First-principles data

We ran DFT-r2SCAN on ThMnNi4 (Cccm) and found that its highest magnetic moment on any atom is 3.49 μB, its magnetisation μ0M is 0.63 T, its absolute value of the spin polarization at EF is 36 % and its energetic preference for ferromagnetism over the lowest-lying alternative ordering is 8 meV per magnetic atom.

When trigonal Fe6 Mn2 Sc1 Ti3 (P3m1) is calculated with DFT-r2SCAN, the highest magnetic moment on any atom is 2.86 μB, the magnetisation μ0M is 0.94 T and the absolute value of the spin polarization at EF is 33 %.

We ran DFT-r2SCAN on cubic Ir1 K2 La1 O6 (Fm-3m) and found that its highest magnetic moment on any atom is 0.76 μB, its magnetisation μ0M is 0.15 T, its absolute value of the spin polarization at EF is 96 % and its energetic preference for ferromagnetism over the lowest-lying alternative ordering is 4 meV per magnetic atom.

We ran DFT-r2SCAN on Mn4CuZnAl2 (P4/mmm) and found that its highest magnetic moment on any atom is 3.61 μB, its magnetisation μ0M is 0.00 T, its absolute value of the spin polarization at EF is 0.0 % and its energetic preference for ferromagnetism over the lowest-lying alternative ordering is -5 meV per magnetic atom.

When orthorhombic F12 Fe2 Li3 Pd1 (Cmm2) is calculated with r2SCAN+U (remark: the magnetic order is undecided), the highest magnetic moment on any atom is 4.06 μB, the magnetisation μ0M is 0.06 T and the energetic preference for ferromagnetism over the lowest-lying alternative ordering is -50 meV per magnetic atom.

When rhombohedral Gd1 H3 Rh2 (R-3m) is calculated with DFT-r2SCAN, the highest magnetic moment on any atom is 6.98 μB, the magnetisation μ0M is 1.29 T, the absolute value of the spin polarization at EF is 16 % and the energetic preference for ferromagnetism over the lowest-lying alternative ordering is 1 meV per magnetic atom.

We ran DFT-r2SCAN on MnFeSi2N4 (P21) and found that its highest magnetic moment on any atom is 3.84 μB, its magnetisation μ0M is 0.00 T and its energetic preference for ferromagnetism over the lowest-lying alternative ordering is -283 meV per magnetic atom.

We ran DFT-r2SCAN on orthorhombic B2 Co1 Y1 (Pnma) and found that its highest magnetic moment on any atom is 0.72 μB, its magnetisation μ0M is 0.00 T and its energetic preference for ferromagnetism over the lowest-lying alternative ordering is -9 meV per magnetic atom.

When monoclinic Co1 F4 Pd1 (P2_1/c) is calculated with r2SCAN+U, the highest magnetic moment on any atom is 2.63 μB, the magnetisation μ0M is 0.00 T and the energetic preference for ferromagnetism over the lowest-lying alternative ordering is -41 meV per magnetic atom.

We ran r2SCAN+U on rhombohedral Ca1 Co1 O6 Tc2 (R3) and found that its highest magnetic moment on any atom is 2.55 μB, its magnetisation μ0M is 0.00 T and its energetic preference for ferromagnetism over the lowest-lying alternative ordering is -96 meV per magnetic atom.

When trigonal Ba2 Ir2 Na2 O9 (P-3m1) is calculated with DFT-r2SCAN, the highest magnetic moment on any atom is 0.94 μB, the magnetisation μ0M is 0.00 T and the energetic preference for ferromagnetism over the lowest-lying alternative ordering is -163 meV per magnetic atom.

We ran r2SCAN+rVV10 on rhombohedral Al3 H12 O12 V1 (R-3) (remark: the magnetic order is undecided) and found that its highest magnetic moment on any atom is 1.55 μB, its magnetisation μ0M is 0.12 T and its energetic preference for ferromagnetism over the lowest-lying alternative ordering is 0.0 meV per magnetic atom.

We ran DFT-PBE on orthorhombic Cr1 N3 Sm2 (Immm) (remark: 4f moments left out) and found that its highest magnetic moment on any atom is 1.53 μB, its magnetisation μ0M is 0.00 T, its absolute value of the spin polarization at EF is 0.0 % and its energetic preference for ferromagnetism over the lowest-lying alternative ordering is -37 meV per magnetic atom.

We ran r2SCAN+U+rVV10 on monoclinic H3 O5 V2 (Cm) and found that its highest magnetic moment on any atom is 1.43 μB, its magnetisation μ0M is 0.41 T and its energetic preference for ferromagnetism over the lowest-lying alternative ordering is 1 meV per magnetic atom.

We ran r2SCAN+U on monoclinic F5 Fe2 H2 N1 (C2) and found that its highest magnetic moment on any atom is 4.01 μB, its magnetisation μ0M is 0.00 T and its energetic preference for ferromagnetism over the lowest-lying alternative ordering is -163 meV per magnetic atom.

When monoclinic Fe1 Li2 O3 (C2) is calculated with r2SCAN+U, the highest magnetic moment on any atom is 3.95 μB, the magnetisation μ0M is 0.00 T and the energetic preference for ferromagnetism over the lowest-lying alternative ordering is -7 meV per magnetic atom.

We ran DFT-PBE on Cr2Ta4O13 (C2/m) and found that its highest magnetic moment on any atom is 2.32 μB, its magnetisation μ0M is 0.24 T and its energetic preference for ferromagnetism over the lowest-lying alternative ordering is 0.0 meV per magnetic atom.

We ran r2SCAN+U on cubic As2 Co3 O6 (I-43m) and found that its highest magnetic moment on any atom is 2.49 μB, its magnetisation μ0M is 0.00 T and its energetic preference for ferromagnetism over the lowest-lying alternative ordering is -24 meV per magnetic atom.

When tetragonal Cs1 F4 Mn1 (P4/mbm) is calculated with r2SCAN+rVV10 (remark: the magnetic order is undecided), the highest magnetic moment on any atom is 3.25 μB, the magnetisation μ0M is 0.47 T and the energetic preference for ferromagnetism over the lowest-lying alternative ordering is 0.1 meV per magnetic atom. Experiment gives Cs1 F4 Mn1 (P4/n) an ordered moment of 4 μB (for Mn, 2.2 K, neutron powder diffraction).

We ran DFT-PBE on tetragonal Al2 Ce1 Eu1 O6 (P4/mmm) and found that its highest magnetic moment on any atom is 6.43 μB, its magnetisation μ0M is 0.76 T, its absolute value of the spin polarization at EF is 100 % and its energetic preference for ferromagnetism over the lowest-lying alternative ordering is 6 meV per magnetic atom.

We ran DFT-r2SCAN on tetragonal Cu1 F6 Pt1 (I4/m) and found that its highest magnetic moment on any atom is 0.78 μB, its magnetisation μ0M is 0.10 T and its energetic preference for ferromagnetism over the lowest-lying alternative ordering is 1 meV per magnetic atom.

We ran DFT-r2SCAN on tetragonal K1 Ni4 S4 (I4/m) (remark: the magnetic order is undecided) and found that its highest magnetic moment on any atom is 0.19 μB, its magnetisation μ0M is 0.07 T, its absolute value of the spin polarization at EF is 5 % and its energetic preference for ferromagnetism over the lowest-lying alternative ordering is 0.0 meV per magnetic atom.

We ran r2SCAN+U on trigonal Ba5 Co5 O14 (P-3m1) (remark: the magnetic order is undecided) and found that its highest magnetic moment on any atom is 2.88 μB, its magnetisation μ0M is 0.39 T and its energetic preference for ferromagnetism over the lowest-lying alternative ordering is 0.0 meV per magnetic atom.

When rhombohedral At3 Cr1 (R-3) is calculated with HSE06+D3, the highest magnetic moment on any atom is 3.31 μB, the magnetisation μ0M is 0.25 T and the energetic preference for ferromagnetism over the lowest-lying alternative ordering is 7 meV per magnetic atom.

When hexagonal Ba1 Pb1 Pd1 (P6_3/mmc) is calculated with DFT-PBE, the highest magnetic moment on any atom is 0.04 μB, the magnetisation μ0M is 0.03 T and the absolute value of the spin polarization at EF is 26 %.

When brownmillerite-type Sr2MnGaO5 is calculated with r2SCAN+U, the highest magnetic moment on any atom is 3.26 μB, the magnetisation μ0M is 0.00 T and the energetic preference for ferromagnetism over the lowest-lying alternative ordering is -26.3 meV per magnetic atom. Experiment gives it an ordered moment of 3.16 μB (for Mn, neutron powder diffraction).

We ran DFT-r2SCAN on tetragonal Fe1 K3 O5 (I4/mcm) and found that its highest magnetic moment on any atom is 1.28 μB and its magnetisation μ0M is 0.08 T.

We ran DFT-PBE on cubic Cs2 Gd1 I6 Li1 (Fm-3m) and found that its highest magnetic moment on any atom is 6.90 μB, its magnetisation μ0M is 0.00 T and its energetic preference for ferromagnetism over the lowest-lying alternative ordering is 0.0 meV per magnetic atom.

We ran DFT-r2SCAN on La2NiSnO6 (P21/c) and found that its highest magnetic moment on any atom is 1.65 μB, its magnetisation μ0M is 0.00 T and its energetic preference for ferromagnetism over the lowest-lying alternative ordering is -8 meV per magnetic atom.

We ran DFT-r2SCAN on tetragonal Al1 Mn3 Rh4 (P4/mmm) and found that its highest magnetic moment on any atom is 3.94 μB, its magnetisation μ0M is 0.00 T, its absolute value of the spin polarization at EF is 0.0 % and its energetic preference for ferromagnetism over the lowest-lying alternative ordering is -15 meV per magnetic atom.

We ran r2SCAN+U on tetragonal Co1 F6 Li1 Mn1 (P4_2nm) and found that its highest magnetic moment on any atom is 3.34 μB, its magnetisation μ0M is 0.00 T and its energetic preference for ferromagnetism over the lowest-lying alternative ordering is -17.6 meV per magnetic atom.

We ran r2SCAN+rVV10 on K2LiVBr6 (C2/m) (remark: the magnetic order is undecided) and found that its highest magnetic moment on any atom is 1.81 μB and its magnetisation μ0M is 0.00 T.